Calculated properties

When GaW$_{2}$C (P6$_{3}$/mmc) is calculated with PET-OMAD-S (machine-learned potential) (remark: without LO-TO splitting), the highest optical phonon frequency at Γ is 647 cm-1.
When CP$_{2}$OSe$_{2}$ (P2$_{1}$2$_{1}$2$_{1}$) is calculated with rev-vdW-DF2 (remark: without LO-TO splitting), the highest optical phonon frequency at Γ is 1357 cm-1.
When Bi$_{2}$BaO$_{6}$ (P$\bar{3}$1m) is calculated with GGA-PBEsol (remark: without LO-TO splitting), the highest optical phonon frequency at Γ is 555 cm-1.
We ran GGA-PBEsol on α-lithium nitride (remark: without LO-TO splitting) and found that its highest optical phonon frequency at Γ is 680 cm-1.
We ran MACE-MPA-0 (machine-learned potential) on Ni$_{5}$Co$_{3}$ (P4/mmm) (remark: without LO-TO splitting) and found that its highest optical phonon frequency at Γ is 253 cm-1.
We ran GGA-PBEsol on CrMo2Mn6Si3 (C2/m) (remark: without LO-TO splitting) and found that its highest optical phonon frequency at Γ is 382 cm-1.
We ran GGA-PBEsol on Al$_{3}$In$_{2}$PAs$_{4}$ (Imm2) ((001) plane strained biaxially by +3%) (remark: without LO-TO splitting) and found that its highest optical phonon frequency at Γ is 372 cm-1.
When Sc4CP2 (I4/mmm) is calculated with GGA-PBEsol (remark: without LO-TO splitting), the highest optical phonon frequency at Γ is 671 cm-1.
When YZr3N4 (P63/mmc) is calculated with PET-OMAD-S (machine-learned potential) (remark: without LO-TO splitting), the highest optical phonon frequency at Γ is 534 cm-1.
When Mg$_{5}$Cd$_{2}$S$_{7}$ (R3m) is calculated with MACE-MPA-0 (machine-learned potential) (remark: without LO-TO splitting), the highest optical phonon frequency at Γ is 379 cm-1.
When YAsO4 (I41/amd) is calculated with SevenNet-0 (machine-learned potential) (remark: without LO-TO splitting), the highest optical phonon frequency at Γ is 630 cm-1. When it is measured, the highest zone-centre phonon is 888 cm⁻¹ (powder, Raman).
We ran LDA on SnAl$_{2}$Fe$_{3}$ (P$\bar{3}$m1) (remark: without LO-TO splitting) and found that its highest optical phonon frequency at Γ is 341 cm-1.
We ran GGA-PBEsol on TiGe (Cmmm) (remark: without LO-TO splitting) and found that its highest optical phonon frequency at Γ is 292 cm-1.
When CuCoAs (P4/nmm) is calculated with GGA-PBEsol (remark: without LO-TO splitting), the highest optical phonon frequency at Γ is 291 cm-1.
We ran GGA-PBEsol on Cr$_{2}$LaSiGeC (P4mm) (remark: without LO-TO splitting) and found that its highest optical phonon frequency at Γ is 536 cm-1.
When Nb2Ag (P4/nmm) is calculated with SevenNet-l3i5 (machine-learned potential) (remark: without LO-TO splitting), the highest optical phonon frequency at Γ is 229 cm-1.
When AlNaSiS$_{4}$ (I$\bar{4}$) is calculated with PET-OMAD-S (machine-learned potential) (remark: without LO-TO splitting), the highest optical phonon frequency at Γ is 522 cm-1.
When Ni$_{2}$Rh$_{3}$Ba (P6/mmm) is calculated with GGA-PBEsol (remark: without LO-TO splitting), the highest optical phonon frequency at Γ is 274 cm-1.
We ran PET-OMat-S (machine-learned potential) on Lu6TeSSe (Cm) (remark: without LO-TO splitting) and found that its highest optical phonon frequency at Γ is 255 cm-1.
When AuAgBa$_{2}$Te$_{2}$F$_{2}$ (P$\bar{4}$m2) is calculated with GGA-PBEsol (remark: without LO-TO splitting), the highest optical phonon frequency at Γ is 231 cm-1.
We ran GGA-PBEsol on SnAg$_{2}$Ca$_{3}$ (P4/mmm) (remark: without LO-TO splitting) and found that its highest optical phonon frequency at Γ is 188 cm-1.
When PbV$_{3}$ (Cmcm) is calculated with PET-OMAD-S (machine-learned potential) (remark: without LO-TO splitting), the highest optical phonon frequency at Γ is 342 cm-1.
When Mo$_{6}$NbTi (P4/mmm) is calculated with MACE-MPA-0 (machine-learned potential) (remark: without LO-TO splitting), the highest optical phonon frequency at Γ is 272 cm-1.
When silicon (C2/m) ((010) plane strained biaxially by +3.6%, remaining dimensions unchanged) is calculated with GGA-PBEsol (remark: without LO-TO splitting), the highest optical phonon frequency at Γ is 490 cm-1. As measured, unstrained Si (Fd-3m) has a highest zone-centre phonon of 521 cm⁻¹ (at room temperature, by Raman spectroscopy).
When neptunium monosulfide (Pm$\bar{3}$m) is calculated with MACE-MPA-0 (machine-learned potential) (remark: without LO-TO splitting), the highest optical phonon frequency at Γ is 190 cm-1.
When AuCuBa$_{4}$Si$_{6}$ (Fmm2) is calculated with r²SCAN (remark: without LO-TO splitting), the highest optical phonon frequency at Γ is 407 cm-1.
We ran PET-OMat-S (machine-learned potential) on Bi4SnSe4 (C2/m) (remark: without LO-TO splitting) and found that its highest optical phonon frequency at Γ is 153 cm-1.
When AlCuCoRu (P4mm) is calculated with r²SCAN (remark: without LO-TO splitting), the highest optical phonon frequency at Γ is 305 cm-1.
We ran PET-MAD-S 1.6 (machine-learned potential) on Re$_{4}$W$_{2}$Ta (I4mm) (remark: without LO-TO splitting) and found that its highest optical phonon frequency at Γ is 178 cm-1.
We ran PET-OMAD-S (machine-learned potential) on Cd$_{6}$W (Fm$\bar{3}$m) (remark: without LO-TO splitting) and found that its highest optical phonon frequency at Γ is 185 cm-1.
When In$_{3}$ZnNd (I4mm) is calculated with PET-OMat-S (machine-learned potential) (remark: without LO-TO splitting), the highest optical phonon frequency at Γ is 215 cm-1.
When HgCdBeTe$_{3}$ (P3m1) is calculated with MACE-MPA-0 (machine-learned potential) (remark: without LO-TO splitting), the highest optical phonon frequency at Γ is 445 cm-1.